Simulation summary

Measurements on NiTi (P21/m) find a volume of 13.70 Å³/atom (diffraction). At the PBE level, B2 NiTi (space group Pm-3m) shows an average volume per atom of 13.7 Å3/atom.
According to PBEsol, VTi$_{2}$ZrS$_{8}$ (space group No. 10) has a Zr-site bond length averaged over the 6 nearest neighbours of 2.516 Å.
At the PBE level, FeCo2NiB4 (space group Pm) (-1.5% biaxial strain in the (100) plane) shows a magnetization M of 0.03 Bohr magnetons per atom.
According to HSE03, NbLaBa$_{2}$O$_{6}$ (space group No. 12) has a calculated E$_{g}$ of 4.33 eV.
According to PBEsol, CSi$_{5}$ (space group No. 164) has a softest optical mode frequency at q = 0 (negative if unstable) of 52.19 1/cm.
At the EAM (force field) level, Co$_{5}$Fe$_{3}$ (space group No. 6) (remark: doubtful) shows a softest optical mode frequency at q = 0 (negative if unstable) of 39.96 1/cm.
According to rev-vdW-DF2, W2V2SeTe7 (space group Pm) has a DOS near E$_{F}$ (about ±0.4 eV) of 0.466 states/eV per atom.
Experiment gives unstrained GaP0.5As0.5 (alloy, F-43m) a band gap of 2.0 eV (300 K). At the PBEsol level, CuPt-ordered GaP$_{0.5}$As$_{0.5}$ (on the lattice of Al2PAs) shows a calculated E$_{g}$ of 0.86 eV.
At the PET-OMat-S (machine-learned potential) level, PtCoRuSi$_{6}$ (space group No. 107) shows a modulus of rigidity (Hill average) of 39.66 GPa, an E$_{Hill}$ of 109.7 GPa, a C$_{11}$ of 212.8 GPa, a C$_{12}$ of 103.9 GPa, a C$_{13}$ of 144.5 GPa and a C$_{33}$ of 199.3 GPa.
At the MACE-MPA-0 (machine-learned potential) level, PdKS$_{6}$I (space group No. 149) shows a modulus of rigidity (Hill average) of 3.72 GPa, an E$_{Hill}$ of 10.46 GPa, a C$_{11}$ of 29.60 GPa, a C$_{12}$ of 22.00 GPa, a C$_{13}$ of 12.43 GPa and a C$_{33}$ of 19.92 GPa.
According to r2SCAN, ordered Ta$_{0.5}$Nb$_{0.5}$N (space group No. 38) (+1% uniaxial strain along [100], other dimensions held) has a DOS near E$_{F}$ (about ±0.4 eV) of 0.156 states/eV per atom, an E$_{strain}$ of 2.106 meV per atom and a uniaxial stress (+ tensile, − compressive) of 6.687 GPa.
At the PBEsol level, Nb$_{3}$TaAsP$_{3}$ (space group No. 8) (+2% biaxial strain in the (001) plane) shows an E$_{strain}$ of 12.40 meV per atom and a mean biaxial stress (tension positive) of 6.281 GPa.
In the lab, unstrained Fe3Ge (Pm-3m) shows a net moment of 1.65 μB/atom (by magnetisation measurements). According to PBE, L12 Fe$_{3}$Ge (-1.5% uniaxial strain along [110]) has a magnetization M of 1.57 Bohr magnetons per atom.
At the HSE06@PBE level, ordered Ge$_{0.1}$Si$_{0.9}$ (space group No. 8) shows a calculated E$_{g}$ of 1.14 eV.
At the LDA level, Sc2B3N5 (space group C2) (on the lattice of Al2B3N5) shows a calculated E$_{g}$ of 1.58 eV.
At the PBE level, ordered Ge$_{0.25}$Si$_{0.75}$ (space group No. 8) (+1% uniaxial strain along [001]) shows a largest Ge–ligand distance in the first coordination shell of 2.496 Å and an average lateral strain of -0.174 %.